DFT results

r2SCAN+D3(BJ) predicts that Zr2PtS4Se2 in P3m1 (remark: without LO-TO splitting) has an ω_max(Γ) of 347 cm-1. hybrid DFT (HSE06) predicts that Sr2Ag in Pnnm (at 1 GPa) has a mean atomic volume of 42.6 A^3/atom. DFT (LDA) predicts that NaK2I3 in I4/mmm has an electron effective mass m* of 0.30 m₀. DFT (r2SCAN) gives defect chalcopyrite MnGa2Se4 (-3.6% biaxial strain in the (001) plane) a max. atomic spin moment ms of 4.392 μB, an energy relative to the unstrained structure of 10.39 meV atom⁻¹ and an average in-plane normal stress (+ tensile, − compressive) of -1.947 GPa. Experiment gives unstrained MnGa2Se4 (I-4) an ordered moment of 4.8 μB (for Mn, neutron powder diffraction at 4.2 and 3 K). DFT (r2SCAN) gives RuGe2 in I4/mcm a N(E) within ~0.4 eV of EF of 0.494 states/eV per atom, a highest Γ-point phonon frequency of the simulation cell of 279.7 cm-1, a Drude ħω_p (rms average over x, y and z) of 5.979 eV, an in-plane Drude plasma frequency of 6.151 eV, a c-axis Drude plasma frequency of 5.619 eV and a ρ × λ (directional average) of 9.955 10⁻¹⁶ Ω m². HISS gives Ti4CN in I-4m2 a N(E) within ~0.2 eV of EF of 0.330 states/eV per atom. DFT (PBEsol) predicts that BeCd2ZnS4 in R3m has an electron effective mass m* of 0.18 m₀. RPA@r2SCAN predicts that γ-TiAl in P4/mmm has an E_f of -0.41 eV per atom. Measurements on TiAl (P4/mmm) find a formation enthalpy of -72.7 kJ/mol, or -0.377 eV per atom. DFT (r2SCAN) gives HfCoGe2 in P4/nmm (+4.5% biaxial strain in the (110) plane) a (110) out-of-plane strain of -2.085 %. PET-OMat-S (machine-learned potential) gives BaV2P2 in I4/mmm an E_f of -0.85 eV per atom. SevenNet-0 (machine-learned potential) predicts that Ir2Co5NiGe4 in Fmm2 (remark: without LO-TO splitting) has an ω_max(Γ) of 340 cm-1. DFT (PBEsol) gives Ti6Al3C2N in Cm a lowest zone-center optical phonon frequency (negative if imaginary) of 170.6 cm-1. DFT (PBEsol) predicts that ZrTiPt2Si2 in P-4m2 has a hole effective mass mh* harmonically averaged over directions of 0.611 m₀, an arithmetic mean of the Voigt and Reuss shear moduli of 70.22 GPa, a VRH-averaged elastic modulus E of 185.5 GPa, a stiffness matrix element C11 of 278.8 GPa and a stiffness matrix element C12 of 101.5 GPa. MS1 predicts that Ti7Cr in Cmmm has an E_f of 0.06 eV per atom. PBEsol+DMFT gives FeCo2Zn in Fm-3m a calculated Eg of 0.00 eV. DFT (r2SCAN) predicts that BaGa2 in Fd-3m has an E_f of -0.42 eV per atom.